r²SCANh, of the electrons alone, at long wavelengths gives ZnSc2O4 (space group C2/m) a Δn of 0.054 and a RI of 2.008. r²SCAN with independent particles and HSEsol's gap predicts that Ba₃Al₂Sb₄ (space group #62) (gap: own, wavelength: 589, thickness: 500) has a variation of the optical absorption onset with polarisation of 0.23 eV, an absorption coefficient at 589 nm of 15.29 per μm, a theoretical maximum solar cell efficiency for a film 500 nm thick of 22.5 % and an ε_∞ (IPA) of 10.48. In experiments on HgNO3 (P21), the volume is 15.12 Å³/atom (diffraction). HSE06+D3 predicts that mercury(I) nitrate (space group #4) has a volume of 15.6 Å³/atom. DFT (r2SCAN) gives Cu3NbO4 (space group I-42m) a ρ_calc of 5.84 g/cm^3, an energy above the lowest-energy combination of other phases of 203 meV/atom and a cohesive energy of the solid of 5.02 eV per atom. derived from displacements and Berry phases for the dielectric response (r²SCAN) predicts that Mn₄O₇ (space group #2) has a lowest IR-active phonon frequency of 178 cm-1. Boltzmann equation in r²SCAN predicts that Mg₂SnSiP₄ (space group #82) has a wave-like tunneling fraction of the lattice thermal conductivity at 300 K from the Boltzmann transport equation with r2SCAN of 0.51 %, a κ_L anisotropy (max/min) at 300 K from the r²SCAN phonon BTE of 1.03, a worst-direction phonon thermal conductivity k_ph at 300 K (Boltzmann transport, r2SCAN) of 16.59 W m-1 K-1, a mean ratio of phonon line width to phonon frequency at 300 K (DFT-BTE, r2SCAN) of 0.60 % and an orientationally averaged κ_lat at 300 K from r2SCAN of 16.9 W m-1 K-1. r²SCAN's bands fitted to HSE06's (with spin-orbit coupling) gives BiIn₂GaS₆ (space group #11) an energy gap E_g of the band structure used, at the HSE06+SOC level of 2.33 eV. DFT (PBEsol) predicts that V₈Sn(224̄3) surface (space group #148) has an E_surf of 2.48 J m⁻². r²SCAN+rVV10 predicts that SnNbSe₂ (space group #187) (metal: Li, role: anode) has a V_avg (vs. Li, lower cutoff 0.05 V) of 0.91 V, a lithium storage capacity with a lower cutoff voltage of 0.05 V of 598 mAh/g and a volume change on Li uptake down to 0.05 V of 133 %. r²SCAN+rVV10, from the Fermi surface gives CoAl₆Ge₂ (space group #189) an average Drude plasma frequency of 4.93 eV. DD-RSH-CAM with spin-orbit coupling predicts that Ba₂La₂Se₅ (space group #63) has a calculated DD-RSH-CAM E_g(min. direct) − E_g(fundamental) of 0.18 eV. DFT (r2SCAN) predicts that ScGa₃N₄ (space group #8) has a lattice contribution to the thermal conductivity at 300 K, maximized over direction (Boltzmann equation, r2SCAN functional) of 81.43 W m-1 K-1.